{"compound": "B3AlN2As2", "space_group": "P3m1", "method": "PET-OMAD-S (machine-learned potential)", "volume [Å³/atom]": 11}
{"compound": "ReO3-type WO3", "system": "(110) in-plane biaxial strain of +1.5%, no out-of-plane cell relaxation", "method": "PBEsol", "remark": "doubtful", "hole mass (harmonic mean over directions) [m_e]": 1.727}
{"compound": "Sr2ZrNbO6", "space_group": "P4/mmm, no. 123", "method": "PBE", "energy of formation [eV/atom]": -3.0}
{"compound": "NaCuZnO2", "space_group": "I4mm, no. 107", "system": "under 7.5 GPa pressure", "method": "RPBE", "density of states within about 0.2 eV of the Fermi level [states/eV per atom]": 0.160}
{"compound": "GaAl2N3", "space_group": "Cm, no. 8", "system": "+0.75% (010) biaxial strain", "method": "LDA", "mean electron mass [m_e]": 0.27}
{"compound": "GaAl4Sb5", "space_group": "Cm", "system": "+1.2% biaxial strain in the (100) plane", "method": "LDA", "mean electron mass [m_e]": 0.05}
{"compound": "dhcp Pd", "system": "+1% (0001) biaxial strain", "experiment": "unstrained Pd (Fm-3m): volume = 14.71 Å³/atom (diffraction)", "method": "GFN1-xTB (tight binding)", "volume [Å³/atom]": 16}
{"compound": "HfZrTi2Se8", "space_group": "Pm", "method": "RPBE", "theoretical smallest direct gap [eV]": 0.246}
{"compound": "AlN", "space_group": "P6_3/mmc, no. 194", "experiment": "AlN (F-43m): smallest direct gap = 5.93 eV (film, spectroscopic ellipsometry)", "method": "HSE06", "theoretical smallest direct gap [eV]": 3.879}
{"compound": "ZnCdGaAl3O8", "space_group": "R3m, no. 160", "method": "r2SCAN", "energy of formation [eV/atom]": -2.6}
{"compound": "L21 CrFe2Al", "method": "PBEsol", "bulk modulus [GPa]": 236}
{"compound": "NaCd", "space_group": "Pmmn, no. 59", "system": "ε_[100] = +1.2%, uniaxial", "method": "r2SCAN", "theoretical band gap [eV]": 0.0}
{"compound": "Be10ZnCdO12", "space_group": "P1, no. 1", "method": "PBE", "lattice constant a [Å]": 5.389, "lattice constant b [Å]": 5.390, "lattice constant c [Å]": 7.688, "density [g/cm³]": 3.922, "mean distance to the nearest neighbour [Å]": 1.676, "shortest distance from Be to its first shell of neighbours [Å]": 1.569}
{"compound": "MgHgSeTe", "space_group": "P3m1", "method": "PET-MAD-S 1.6 (machine-learned potential)", "remark": "without LO-TO splitting", "top optical phonon [cm-1]": 283}
{"compound": "Al2PbGeI2", "system": "two-dimensional structure", "method": "PBE", "energy of formation [eV/atom]": -0.1}
{"compound": "Ba4Zr3SnO12", "space_group": "P4/mmm", "system": "-2% biaxial strain in the (001) plane", "method": "MACE-MPA-0 (machine-learned potential)", "lowest optical phonon at the zone centre (negative if imaginary) [cm⁻¹]": 60.49}